Experimentally, Mn3Co20B6 (alloy, Fm-3m) has a saturation moment per atom of 0.6931 μB (6 K, SQUID magnetometry).
Q: What does r²SCAN give for Mn3Co20B6 (space group Fm-3m)?
A: The maximum on-site magnetic moment is 3.47 μ_B, the magnetization is 1.54 T, the magnitude of the spin polarisation P at the Fermi energy is 36 % and the min(E_non-FM) − EFM is 26 meV per magnetic atom.

Q: What does r²SCAN give for Al1 As2 Na3 (space group No. 72)?
A: The heat of formation is -0.66 eV/atom.

Q: What does r²SCAN give for B1 Co2 Fe1 (121) (space group No. 62)?
A: The specific surface energy is 2.68 J m⁻².

Q: What does r²SCAN give for CaAcZn2 (space group Fm-3m)?
A: The magnetic moment is 0.00 μB per atom.

Task: estimate the HSE06 result for Se1 Te4 Zn5 (space group No. 156).
Answer: calculated bandgap energy 1.51 eV

Task: estimate the r²SCAN result for Ag2 Al1 In1 Se4 (space group No. 82).
Answer: volume 26.3 Å³ per atom

Q: What does r²SCAN give for ErNiGeSi2 (space group Cmmm)?
A: The bulk modulus K is 124 GPa.

Task: estimate the r²SCAN result for Nb1 Pt4 Rh4 (space group No. 139).
Answer: density ρ 16.09 g/cc, signed distance to the hull of all other phases (positive above) -21 meV atom⁻¹, atomization energy per atom 6.04 eV/atom and electronic density of states at the Fermi level N(EF) 0.79 per eV per atom

Task: estimate the r²SCAN result for Ho2 Th1 (space group No. 164).
Answer: density ρ 9.91 g/cc

Q: What does HSE06 give for RbNaCdO2 (space group C2/m)?
A: The calculated Eg^dir is 2.55 eV.

Q: What does r²SCAN with independent particles and HSE06's gap, where absorption reaches 1 per μm give for hafnium silicate (space group No. 141) (gap: HSE06, wavelength: 266, thickness: 500) (remark: by direct transitions alone, 0.39 eV above the indirect gap)?
A: The threshold energy hν for an absorption coefficient of 1 per micron is 7.63 eV.

Q: What does r²SCAN+DMFT at 600 K with a fixed double counting, paramagnetic give for Ga2 N1 Ti6 (space group No. 164) (double counting: fixed, bands: r2scan, kelvin: 600)?
A: The energy gap from paramagnetic DMFT is 0.0 eV, the DMFT mass enhancement is 1.27, the DMFT Sommerfeld coefficient per mole of formula units is 25.0 mJ/(mol K²), the maximum single-axis long-lived local moment of the paramagnetic phase from DMFT is 0.20 μ_B and the max. local √⟨m_z²⟩ (DMFT) is 1.60 μ_B.

Q: What does HSE06 give for F7 Hf1 Sm1 (space group No. 4) (remark: 4f levels left out)?
A: The calculated bandgap energy is 9.28 eV.

Task: estimate the r²SCAN+rVV10 result for MgHg2Se3 (space group Imm2).
Answer: density ρ 6.56 g/cc, signed distance to the hull of all other phases (positive above) 36 meV atom⁻¹ and atomization energy per atom 2.52 eV/atom

Q: What does the RPA on formation and cohesion (on r²SCAN's orbitals) give for Al1 Pd2 Y1 (space group No. 225)?
A: The formation energy from exact exchange plus RPA correlation (EXX+RPA) is -0.88 eV/atom and the E_coh (RPA) is 4.55 eV/atom.

Q: What does r²SCAN+U give for La2 Ni2 O5 (space group No. 15)?
A: The density ρ is 6.89 g/cc and the signed distance to the hull of all other phases (positive above) is 92 meV atom⁻¹.

Q: What does r²SCAN+U give for Ni1 O2 Rb2 (110) (space group No. 139)?
A: The ionization potential (IP) is 4.41 eV.

Task: estimate the PBEsol result for TlNi2S2 (space group I4/mmm).
Answer: bulk modulus K 57 GPa

Task: estimate the r²SCAN result for the (100) surface of β-Ti3Au (space group Pm-3n).
Answer: specific surface energy 2.12 J m⁻²

Task: estimate the r²SCAN+DMFT at 600 K result for Cu2 O5 V1 (space group No. 14) (double counting: following, bands: r2scan, kelvin: 600).
Answer: magnetic-ion character at the poorer band edge in DMFT, set to 0 if gapless or if a wide band determines the gap 0.00 %

Task: estimate the r²SCAN result for Ni2 P1 Rh1 (001) (space group No. 82).
Answer: work function Φ 4.98 eV

Q: What does r²SCAN give for Fe3Co4Si (space group I4/mmm)?
A: The magnetic moment is 1.97 μB per atom.

Q: What does r²SCAN+U give for Li2CeMnO4 (space group I-4m2)?
A: The maximum on-site magnetic moment is 4.20 μ_B, the magnetization is 0.00 T and the min(E_non-FM) − EFM is -33 meV per magnetic atom.

Task: estimate the r²SCAN+rVV10 result for Ag1 Ga1 Se1 Te1 (space group No. 24).
Answer: density ρ 5.86 g/cc, signed distance to the hull of all other phases (positive above) 15 meV atom⁻¹ and atomization energy per atom 3.25 eV/atom